DFT-HSE06 predicts that PdZn (Pmmn) has a shear sound speed (polycrystalline) of 1.720 km/s and a θ_D from the mean sound velocity of 236.7 K. DFT-r2SCAN gives Ba6K3SbP2O3 (C2/m) an effective mass of electrons of 0.26 m0. DFT-HSE06 gives ZnLuCsF6 (P312) (cell parameters taken from CsScZnF6) a calculated bandgap of 7.73 eV. HSE12s gives HfZr2Se6 (P-31c) (+2% biaxial strain in the (0001) plane) a calculated minimum direct band gap of 1.758 eV. PET-OMat-S (machine-learned potential) predicts that Zn2CuMgSe4 (I-42m) has an elastic stiffness coefficient c44 of 22.06 GPa, a Poisson's ratio (Hill) of 0.368, a polycrystalline longitudinal sound velocity of 3.981 km/s, a shear sound speed (polycrystalline) of 1.820 km/s and a θ_D from the mean sound velocity of 212.6 K. r2SCAN+D3(BJ) gives C4H9N5 (C2/c) an atomic volume of 8.4 Å³ per atom. In experiments on it, the volume is 8.69 Å³/atom (150 K, diffraction). SevenNet-l3i5 (machine-learned potential) gives AlCa3O4F (I4/mcm) an atomic volume of 12.5 Å³ per atom. DFT-r2SCAN predicts that Zn3Hg3Se5Te (C2/m) has a lattice parameter along the a axis of 12.97 Å, a lattice parameter b of 5.596 Å, a unit-cell edge length c of 8.069 Å, a mass per unit volume of 7.936 g/cm³, an average nearest-neighbor distance ⟨d_NN⟩ of 2.609 Å and a cell angle beta (conventional cell) of 109.4 deg. AM05 predicts that Ta5Cu3 (P4/mmm) has a density of states within about 0.2 eV of the Fermi energy of 0.740 states/eV per atom. DFT-HSE06 predicts that Mg4SrBa3 (P4/mmm) (uniaxial strain ∥ [001]: +1.5%) has a calculated bandgap of 0.00 eV. DFT-HSE06 gives NiPtCuAl3 (Pmm2) (remark: doubtful: it includes the strain energy of another functional's geometry) an enthalpy of formation of -0.34 eV per atom. DFT-PBEsol gives InPt4Fe3 (Pmmm) (cell parameters taken from Fe3Pt4Al) a total magnetic moment per atom of 1.18 μB/atom. rev-vdW-DF2 predicts that NbSn3S3Se5 (Pm) has an enthalpy of formation of -0.52 eV per atom. DFT-r2SCAN predicts that Hf3O5 (C2/c) (cell parameters taken from Ti3O5) (remark: doubtful: the average over energy may be far from the value at the Fermi level itself, and can even change the other way) has a density of states within about 0.4 eV of the Fermi energy of 0.249 states/eV per atom. DFT-PBEsol gives Hf8NiPd (P4/mmm) (+1% uniaxial strain along [110]) a density of states within about 0.2 eV of the Fermi energy of 1.012 states/eV per atom, an elastic strain energy of 0.665 meV/atom and a tension-positive uniaxial stress of 1.070 GPa. r2SCAN+D3(BJ) gives SiS2 (Pa-3) an atomic volume of 15.4 Å³ per atom. In experiments on SiS2 (I-42d), the volume is 21.34 Å³/atom (diffraction). BEEF-vdW predicts that Cu2CdMgTe4 (I-4m2) has a density of states within about 0.2 eV of the Fermi energy of 0.589 states/eV per atom. WC predicts that HfCu2CaS4 (I222) (pressure: 3 GPa) has an atomic volume of 18.7 Å³ per atom. mBEEF gives Ga4Ni5Mn (P4/mmm) (remark: doubtful: it includes the strain energy of another functional's geometry) an enthalpy of formation of -0.42 eV per atom. DFT-HSE06 predicts that TaRb3CO8 (Cm) has a calculated minimum direct band gap of 5.793 eV. rev-vdW-DF2 predicts that AlInO3 (R3c) (ε_biax = -1% in the (0001) plane) has an effective mass of electrons of 0.31 m0. DFT-PBEsol predicts that CaRbCO3F (P-6m2) has an enthalpy of formation of -2.49 eV per atom. DFT-HSE06 predicts that Al4AgPt2Ru (Pmmm) has an atomic volume of 14.4 Å³ per atom. rSCAN predicts that SnP2 (Pa-3) has an enthalpy of formation of -0.04 eV per atom. MS1 predicts that CaSO (Imm2) has an enthalpy of formation of -1.85 eV per atom. DFT-r2SCAN predicts that PbGe7SeTe7 (Cm) has a shortest bond length from Pb to its first coordination sphere of 3.057 Å and a longest Pb bond length in the first coordination shell of 3.402 Å. DFT-PBEsol predicts that Hg3Cd4S2Se5 (R3m) has a calculated bandgap of 0.00 eV. PET-OMat-S+D3(BJ) (machine-learned potential) gives LiK2Rb3As2 (R-3m) a lowest zone-centre optic mode frequency (negative when imaginary) of 41.37 cm-1. vdW-DF2 predicts that Ni2Co2Ir (C2/m) has a density of states within about 0.2 eV of the Fermi energy of 1.486 states/eV per atom, a DOS spin polarization near E_F of -42.38 % and a max. atomic spin moment m_s of 1.682 μB. OFR2 gives YSc2Si4 (Immm) (remark: doubtful: it includes the strain energy of another functional's geometry) an enthalpy of formation of -0.75 eV per atom. DFT-PBEsol gives Na4GaI5 (C2/m) a harmonic average of the effective mass of holes over crystal directions of 0.996 m0. DFT-PBEsol gives Ga2Ir2Fe2TiZr (P-4m2) an enthalpy of formation of -0.60 eV per atom.